Simulation summary

r2SCAN run on Cd2GeSe4 (Aem2, No. 39) finished: energy relative to the I-4 order = 69.94 meV/atom
PBEsol+DMFT run on WC-type niobium(III) nitride (P-6m2, No. 187), +3% shear strain between [0001] and [11-20] finished: largest lasting moment of a d shell in the paramagnet = 0.000 μB, largest instantaneous moment of a d shell = 1.568 μB, mass enhancement of the quasiparticles = 1.078
PBEsol run on Mo3Co4Sn2 (P-3m1) finished: density of states within about 0.2 eV of the Fermi level = 1.094 states/eV per atom, spin polarisation near the Fermi level = -28.63 %, largest spin moment on one atom = 1.327 μB
r2SCAN run on cubic perovskite strontium metasilicate, -0.5% biaxial strain in the (001) plane finished: electron effective mass = 0.34 m_e
optB88-vdW run on Tl2PbGe2Te4 (C2/m) finished: calculated smallest direct gap = 0.724 eV
PBEsol run on BaSrMnZn2As2O2 (I4mm, No. 107), +1% biaxial strain in the (001) plane finished: density of states within about 0.2 eV of the Fermi level = 0.343 states/eV per atom, spin polarisation near the Fermi level = -71.81 %, largest spin moment on one atom = 4.035 μB, energy relative to the unstrained cell = 1.356 meV/atom, mean in-plane stress, positive in tension = 1.143 GPa
HSE06 run on Ba3Ta2O3S4 (P63, No. 173) finished: calculated band gap = 0.00 eV
PBEsol run on rock-salt neptunium monosulfide, +2.4% biaxial strain in the (001) plane, other dimensions held finished: density of states within about 0.2 eV of the Fermi level = 3.163 states/eV per atom, mean Fermi velocity = 1.113 10⁵ m/s, spin polarisation near the Fermi level = 79.36 %, largest spin moment on one atom = 3.689 μB, mean in-plane stress, positive in tension = 6.532 GPa [experimental value: unstrained NpS (Fm-3m): ordered moment = 0.9 μB (for Np)]
PBEsol run on Li2GeBr4 (I4/mmm) finished: volume = 28.6 Å³/atom
HSE06+D3 run on HfTiS3Se (Cm), +3.6% shear strain between [001] and [010] finished: calculated band gap = 0.81 eV
PBEsol run on InAl4N2Sb3 (R3m, No. 160) finished: calculated band gap = 0.00 eV
PBEsol run on ZnNiN (P4/mmm), on the lattice of MgNiN finished: elastic Debye temperature = 316.5 K
rev-vdW-DF2 run on Bi2In2Se3Te3 (R3m, No. 160) finished: formation energy = -0.32 eV/atom
MACE-MPA-0 (machine-learned potential) run on LuTiZr6 (P-6m2, No. 187) finished: formation energy = 0.05 eV/atom
r2SCAN run on BaPt2P (I41/amd), +4.5% biaxial strain in the (110) plane finished: lattice constant a = 5.220 Å, lattice constant c = 15.88 Å, density = 8.624 g/cm³, mean distance to the nearest neighbour = 2.638 Å, shortest distance from Ba to its first shell of neighbours = 3.426 Å, longest distance from Ba to its first shell of neighbours = 3.879 Å
HSE03 run on Rh5TlAl4 (P4/mmm), +2.4% shear strain between [100] and [001] finished: calculated band gap = 0.00 eV
HSE12 run on Y2AuPd3 (P4mm, No. 99) finished: volume = 19.6 Å³/atom
revM06 run on phosphoric anhydride (P2O5) (P63/mmc, No. 194) finished: calculated band gap = 5.20 eV [experimental value: P2O5 (amorphous): optical gap = 8.6 eV (UV absorption edge)]
SevenNet-0 (machine-learned potential) run on VFeIr2 (Pmmm, No. 47) finished: bulk modulus = 238 GPa
optB86b-vdW+U+SOC run on C10H2CuF12O4 (P-1, No. 2), at 4 GPa finished: magnetic moment = 0.03 μB/atom
PET-MAD-S 1.6 (machine-learned potential) run on BaCdBiF (P4/nmm, No. 129) finished: volume = 27.0 Å³/atom
PBEsol run on CrCo2 (Cm, No. 8), at 8 GPa finished: magnetic moment = 0.10 μB/atom
PBEsol run on LaAlSe2 (Cm, No. 8), at 1.5 GPa (remark: doubtful: the gap is so narrow that the bands may be crossed or inverted) finished: calculated band gap = 0.12 eV
HSE06 run on Fe5Pb (P4/mmm, No. 123), spins ferromagnetic finished: magnetic moment = 2.42 μB/atom